Computed values

| Compound | Space group | System | experiment | Functional | Result |
|---|---|---|---|---|---|
| nickel monosilicide | Pmmn, no. 59 | - | a = 3.021 Å (synchrotron powder XRD, on the paper's own axes) | GGA-PBEsol | a 2.948 Å; lattice constant b 3.277 Å; cell length c 4.676 Å |
| In₄As₃P | P-42m, no. 111 | with +1.6% equibiaxial strain applied parallel to (001) | - | GGA-PBE | a 6.231 Å; cell length c 5.991 Å |
| cadmium pyrovanadate | C2/m, no. 12 | P substitutional on O (site 1 of 3), 1 out of 21 | - | GGA-PBE | a 7.233 Å; lattice constant b 9.182 Å; cell length c 5.167 Å; average bond length at the dopant site (2 nearest neighbors) 2.253 Å; relative change in volume per atom 2.715 % |
| Al3GaP4 | P-43m | - | - | GGA-PBEsol | a 5.464 Å |
| In₃Ga₃As₅Sb | Pm, no. 6 | Mg substitutional on Ga (site 2 of 3), 1 out of 6 | - | GGA-PBE | a 7.437 Å; lattice constant b 4.288 Å; cell length c 10.52 Å; average bond length at the dopant site (4 nearest neighbors) 2.613 Å; relative change in volume per atom 0.921 % |
| kesterite CZTSe | - | - | a = 5.69 Å (polycrystal, X-ray diffraction) | GGA-PBE | a 5.769 Å; cell length c 11.53 Å |
| TiVP₂Te₆ | C2, no. 5 | Se substitutional on P, Se doping level: 16.7% | - | rVV10 | a 7.357 Å; lattice constant b 11.57 Å; cell length c 7.406 Å; mean nearest-neighbor distance dNN of the dopant site 2.387 Å; relative change in volume per atom 0.968 % |
| LiSn | P2/m, no. 10 | - | a = 5.17, b = 3.18, c = 7.74 Å (X-ray diffraction, on the paper's own axes) | GGA-PBE | a 5.141 Å; lattice constant b 3.240 Å; cell length c 7.775 Å; crystallographic density Dx 5.015 g/cm^3; ⟨dNN⟩ 2.996 Å; angle between the a and c axes of the conventional cell 105.5 deg |
| Ba2HfTaO6 | P4/mmm | P substituting for O (next to 1 Hf and 1 Ta), 1 in 18 | - | GGA-PBE | a 4.164 Å; cell length c 8.707 Å; average bond length at the dopant site (2 nearest neighbors) 2.350 Å; relative change in volume per atom 4.618 % |
| Sn₄Se₇S | P3m1, no. 156 | Sb substitutional on Se (site 3 of 3), 1 out of 21 | - | r2SCAN+D3(BJ) | a 7.678 Å; cell length c 6.048 Å; average bond length at the dopant site (3 nearest neighbors) 2.900 Å; relative change in volume per atom -0.499 % |
| MgCdZn₂O₄ | Amm2, no. 38 | - | - | r²SCAN | a 3.321 Å; lattice constant b 7.856 Å; cell length c 8.274 Å |
| EuGeN2 | P3m1 | - | - | GGA-PBEsol | a 3.472 Å; cell length c 5.885 Å; crystallographic density Dx 6.827 g/cm^3; ⟨dNN⟩ 1.988 Å; shortest nearest-neighbor distance 1.809 Å |
| FeNi₃B₄ | Amm2, no. 38 | - | - | GGA-PBEsol | a 5.989 Å; lattice constant b 2.860 Å; cell length c 7.273 Å; crystallographic density Dx 7.335 g/cm^3; ⟨dNN⟩ 1.943 Å; shortest nearest-neighbor distance 1.806 Å |
| BeSiP₂ | R3m, no. 160 | B substitutional on Si, B doping level: 14.3% | - | GGA-PBEsol | a 3.558 Å; cell length c 17.54 Å; average bond length at the dopant site (4 nearest neighbors) 2.024 Å; relative change in volume per atom -3.100 % |
| HfSnS₂Se₂ | P3m1, no. 156 | Zr substitutional on Sn, 1 out of 4 | - | PBE+D3(BJ) | a 3.707 Å; cell length c 11.87 Å; average bond length at the dopant site (6 nearest neighbors) 2.645 Å; relative change in volume per atom 0.192 % |
| NaMo₃Se₃ | P6₃/m, no. 176 | - | a = 8.65 Å | r²SCAN | a 8.779 Å; cell length c 4.487 Å |
| 2H-molybdenum disulfide | - | As substitutional on S, 1 out of 16 | - | PBE+D3(BJ) | a 3.164 Å; cell length c 11.90 Å; average bond length at the dopant site (3 nearest neighbors) 2.526 Å; relative change in volume per atom -0.405 % |
| ScInSi2O7 | C2 | - | - | GGA-PBEsol | a 6.563 Å; lattice constant b 8.560 Å; cell length c 4.709 Å |
| palladium diselenide | Pa-3, no. 205 | - | PdSe2 (distorted pyrite-type orthorhombic, Pbca): density 6.77 g/cm³ | GGA-PBEsol | a 6.151 Å; crystallographic density Dx 7.545 g/cm^3; ⟨dNN⟩ 2.490 Å; shortest nearest-neighbor distance 2.449 Å |
| YSc2InN4 | R3m | under -2.4% of biaxial strain in the (0001) plane | - | GGA-PBEsol | a 3.203 Å; cell length c 32.00 Å |
| 1T-PtSSe | - | Cl substitutional on S, Cl doping level: 16.7% | - | PBE+D3(BJ) | a 3.684 Å; cell length c 4.822 Å; average bond length at the dopant site (3 nearest neighbors) 2.583 Å; relative change in volume per atom 2.694 % |
| ZrSnH₃ | Cmcm, no. 63 | - | - | GGA-PBE | a 3.758 Å; lattice constant b 11.18 Å; cell length c 5.705 Å; crystallographic density Dx 5.902 g/cm^3; ⟨dNN⟩ 1.969 Å; mean bond length at the Sn site for 2-fold coordination 1.938 Å |
| Re₃MoO₁₂ | Cmmm, no. 65 | H substitutional on O (site 5 of 7), H doping level: 4.17% | - | LDA | a 7.504 Å; lattice constant b 15.01 Å; cell length c 3.748 Å; average bond length at the dopant site (2 nearest neighbors) 1.896 Å; relative change in volume per atom -0.274 % |
| lutetium scandate | P3m1, no. 156 | Pb substitutional on Sc, 1 out of 6 | - | LDA | a 3.462 Å; cell length c 5.546 Å; average bond length at the dopant site (4 nearest neighbors) 2.233 Å; relative change in volume per atom 2.719 % |